Simulation summary

| crystal | symmetry | case | theory | cell volume per atom [A^3/atom] | measured |
|---|---|---|---|---|---|
| InSb-IV | Cmcm | +1.2% uniaxial strain along [001] | GGA-PBEsol | 27.2 | unstrained InSb (F-43m): volume = 33.98 Å³/atom (diffraction) |
| ordered AlP0.5As0.5 | R3m | - | PET-OMat-S+D3(BJ) (machine-learned potential) | 21.5 | - |
| L12 Pt3In | - | +1.2% strain applied along the [001] axis | LDA | 15.6 | unstrained Pt3In (Pm-3m): volume = 15.86 Å³/atom (diffraction) |
| ordered Cd0.8Zn0.2Se | I-4m2 | - | PET-OMat-S+D3(BJ) (machine-learned potential) | 27.4 | - |
| Lu2ZnTiO6 | R-3 | - | B1WC | 11.4 | - |
| Cu2C | Fm-3m | - | GGA-PBEsol | 9.9 | - |
| Ca2ScTaO6 | I4/m | - | r²SCAN | 12.3 | - |
| Sc2TiMnAu8 | I4/mmm | - | PET-OMat-S (machine-learned potential) | 17.9 | - |
| VCrB2 | Amm2 | - | HSE12s | 8.3 | - |
| AlS | Pnnm | - | GGA-PBEsol | 22.6 | - |
| Co2NbSi2 | I4/mmm | - | LDA | 12.3 | - |
| Pb4Se2STe | Cm | - | PET-MAD-S 1.6 (machine-learned potential) | 30.2 | - |
| ScNiRh2B2 | Cccm | - | HSE | 11.8 | - |
| Rb3K3TeS2Se3 | R3 | +1.5% strain applied along the [1-100] axis | PET-OMat-S (machine-learned potential) | 38.6 | - |
| MgSc3Co2 | P4/mmm | - | GGA-PBEsol | 17.4 | - |
| LaRh2P2 | I4/mmm | - | SCAN | 17.7 | - |
| TaVIr2O8 | Immm | +1% biaxial strain in the (001) plane | r²SCAN | 11.0 | - |
| MgCd2BiClI2 | Pm | - | MACE-MPA-0 (machine-learned potential) | 40.2 | - |
| Li2TlPO4 | I-42m | -1% strain applied along the [100] axis | LDA+SOC | 11.8 | - |
| ZrMo2O8 | Pmn21 | +1.6% biaxial strain in the (001) plane | r²SCAN | 18.5 | unstrained ZrMo2O8 (Pmn21): volume = 17.87 Å³/atom (diffraction) |
| HZnOF | Pnma | - | HSE | 9.6 | volume = 9.38 Å³/atom (diffraction) |
| TaNbW3 | I4mm | - | r2SCAN+rVV10 | 16.5 | - |
| MgHgSiGeP4 | I-4 | - | AM05 | 21.6 | - |
| Cd4SnSe5 | I4/mmm | - | PET-MAD-S 1.6 (machine-learned potential) | 23.7 | - |
| half-Heusler magnesium silver antimonide | - | - | PET-OMat-S (machine-learned potential) | 23.5 | MgAgSb (I-4c2): volume = 22.27 Å³/atom (diffraction) |
| MgCdHg2S4 | I-42m | - | LDA | 24.1 | - |
| IrPO4 | I41md | - | rMS-RPBEl | 9.7 | - |
| InAl5AsSb5 | P3m1 | -1.5% equibiaxial strain in (11-20) | HSE | 28.6 | - |
| Ti4BN3 | Pm-3m | - | r2SCAN+SOC | 9.9 | - |
| Zr4Ga3Si5 | Cm | - | PET-OMat-S (machine-learned potential) | 17.5 | - |
| MgNiO2 | Pmmm | - | GGA-PBEsol | 9.0 | - |
| BaOsO3 | Pm-3m | - | r²SCAN | 12.9 | - |